DFT results

ordered LiBr0.5Cl0.5 (space group P4/mmm, No. 123) / DFT (PBEsol) / volume per atom 18.1 Å³ per atom
ordered ZnS0.5Te0.5 (space group R3m, No. 160) / Stillinger-Weber (force field) / volume per atom 24.3 Å³ per atom
cubic aluminum phosphide / PBEsol+D3(BJ) / volume per atom 20.2 Å³ per atom
ordered Cd0.75Zn0.25Te (space group P-43m, No. 215) / PBEsol+D3 / volume per atom 31.3 Å³ per atom
SnGe2S5O (space group P1) / DFT (PBE) / volume per atom 24.4 Å³ per atom
nickel disilicide (space group P-3m1, No. 164) / MACE-MPA-0 (machine-learned potential) / volume per atom 12.8 Å³ per atom [experiment: NiSi2 (Fm-3m): volume 13.17 Å³/atom (diffraction)]
Y2ScInN4 (space group Cm, No. 8) / DFT (PBE) / volume per atom 13.6 Å³ per atom
C54 titanium disilicide / DFT (PBE) / volume per atom 14.2 Å³ per atom [experiment: volume 14.14 Å³/atom (diffraction)]
LiBiTi2O6 (space group R3) / SevenNet-l3i5 (machine-learned potential) / volume per atom 11.8 Å³ per atom
wilkmanite (trinickel tetraselenide) / DFT (PBEsol) / volume per atom 16.0 Å³ per atom [experiment: volume 16.79 Å³/atom (diffraction)]
AgHF2 (space group R-3m) / DFT (PBE) / volume per atom 15.0 Å³ per atom
Sb4AsPS4 (space group Cm, No. 8) / DFT (PBEsol) / volume per atom 22.8 Å³ per atom
wurtzite InSb (space group P63mc) / DFT (PBE) / volume per atom 36.1 Å³ per atom [experiment: InSb (F-43m): volume 33.98 Å³/atom (diffraction)]
1T-hafnium disulfide (space group P-3m1, No. 164) / DFT-LDA / volume per atom 20.7 Å³ per atom
Nb3VC2 (space group P3m1, No. 156) / r2SCAN meta-GGA / volume per atom 13.3 Å³ per atom
ZnCd3S4 (space group P-43m) / PBEsol+D3(BJ) / volume per atom 22.9 Å³ per atom